Simulation summary

At the revTPSS level, CoIrNi₂CuAl₅ (Pm, #6) shows a net spin moment of 0.04 μB per atom.
Measurements on unstrained BaTiO3 (R3m) find a volume of 12.84 Å³/atom (diffraction). At the rigid-ion Morse (force field) level, rhombohedral BaTiO₃ (-2% (0001) biaxial strain) (remark: doubtful) shows a volume of 12.4 Å^3/atom.
At the PBE level, NbMoN₂ (P3̄m1, #164) (-1% (101̄0) biaxial strain) shows an electronic density of states near the Fermi level (within about 0.2 eV) of 0.380 states/eV per atom and a mean Fermi speed of 6.127 10⁵ m/s.
According to PBE+D3(BJ), ZnCl2 (R-3m) (at 0.5 GPa) has a volume change of -2.086 %.
According to PBEsol, NdOBr (P4/nmm) (remark: not the ground state) has a largest local spin magnetic moment μ_spin of 2.862 μB.
At the r2SCAN+rVV10 level, ZrTi3Si4 (Pmm2) (remark: doubtful: it includes the strain energy of another functional's geometry) shows a formation energy per atom of -0.53 eV per atom.
According to PBEsol, ordered Zn₀.₅Cd₀.₅Te (P4̄m2, #115) has a ρ_calc of 5.805 g/cm3, an average nearest-neighbor distance of 2.685 Å, a length of lattice vector a of 4.429 Å, a c-axis length of 6.316 Å and an average nearest-neighbor distance at the 4-coordinate Zn site of 2.648 Å.
According to PBEsol, BaHfSi₃O₉ (P6̄c2, #188) (+0.8% (0001) biaxial strain) has a theoretical energy band gap of 4.68 eV.
According to HSE06@PBE, Na₃HI₂ (P4/mmm, #123) has a theoretical energy band gap of 4.63 eV.
According to PBEsol, Sr2RuNbO6 (I4/m) has an electronic density of states near the Fermi level (within about 0.2 eV) of 0.330 states/eV per atom, a near-E_F spin polarization of -71.05 % and a largest local spin magnetic moment μ_spin of 0.732 μB.
In the lab, ZrSSe (alloy, P-3m1) shows a band gap of 1.32 eV (optical absorption). According to GW (G0W0 from PBE), ZrSSe (P3m1, #156) has a theoretical energy band gap of 1.07 eV.
According to LDA, a 2D form of VSe₂ has a net spin moment of 0.10 μB per atom.